Computed values

As4 Ca2 Ir3 (space group P4mm), -0.75% uniaxial strain along [001] | DFT (PBEsol) | atomic volume: 19 Å3/atom
In1 Lu3 N2 (space group P6₃/mmc) | r2SCAN meta-GGA | atomic volume: 17 Å3/atom
Hf1 Nb1 Sn1 Ti1 (space group P4mm), -0.8% biaxial strain in the (001) plane | r2SCAN meta-GGA | atomic volume: 19 Å3/atom
Co1 Hf3 Sb2 Zr3 (space group P6̄2m) | r2SCAN meta-GGA | atomic volume: 21 Å3/atom
Co2B (space group Fddd) | r2SCAN meta-GGA | atomic volume: 9 Å3/atom; vs measured: Co2B (I4/mcm): volume = 8.85 Å³/atom (diffraction)
Au4 Bi4 Cu1 (space group I4̄2m) | r2SCAN+D3(BJ)+SOC | atomic volume: 24 Å3/atom
C2 Co1 Pu1 (space group Amm2) | r2SCAN meta-GGA | atomic volume: 12 Å3/atom
S2 Se2 Sn1 Zr1 (space group P4̄), at 3 GPa | DFT (PBEsol) | atomic volume: 25 Å3/atom
Al1 Co1 (space group Pnma) | HISS | atomic volume: 11 Å3/atom
Al5 As1 Ga1 P5 (space group P1) | r2SCAN meta-GGA | atomic volume: 21 Å3/atom
Al2 B2 In3 N7 (space group I4mm) | DFT (PBEsol) | atomic volume: 10 Å3/atom
YNi4InAl2 (space group R-3m) | r2SCAN meta-GGA | atomic volume: 16 Å3/atom
Mn2IrCo2PtAl2 (space group P-4m2) | r2SCAN meta-GGA | atomic volume: 13 Å3/atom
Hf1 O6 Sr1 Ti2 (space group P6̄m2) | PET-OMat-S (machine-learned potential) | atomic volume: 14 Å3/atom
Pt4Cd3Al (space group I4/mmm) | TM | atomic volume: 16 Å3/atom
Ag1 O2 Tl1 (space group R3̄m), +1.2% biaxial strain in the (11-20) plane | DFT-LDA | atomic volume: 16 Å3/atom
Fe1 Na1 P2 Ru1 (space group F222), I-4m2 order | DFT (PBEsol) (remark: doubtful: it relaxed to a cell whose proportions differ from the given one's by over 8%) | atomic volume: 14 Å3/atom
zinc blende cobalt mononitride | PET-OMat-S (machine-learned potential) | atomic volume: 10 Å3/atom
S2 Se2 Te2 Zr3 (space group P1), P1 order with 67% unlike pairs | rev-vdW-DF2 | atomic volume: 26 Å3/atom
Al4 Cu2 Mo1 Nb1 (space group P4̄m2) | DFT (PBEsol) (remark: doubtful: it relaxed to a cell whose proportions differ from the given one's by over 8%) | atomic volume: 14 Å3/atom
ZrTiO4 (space group I-4m2) | HSE06 hybrid DFT | atomic volume: 13 Å3/atom
Ge1 N4 Si1 Sn2 (space group I4̄2m) | r2SCAN meta-GGA | atomic volume: 13 Å3/atom
Pt1 Se6 V1 Zr1 (space group P3m1) | rev-vdW-DF2 | atomic volume: 22 Å3/atom
As3 B2 Ga1 (space group P6₃mc), -1% biaxial strain in the (0001) plane | PET-OMat-S (machine-learned potential) | atomic volume: 17 Å3/atom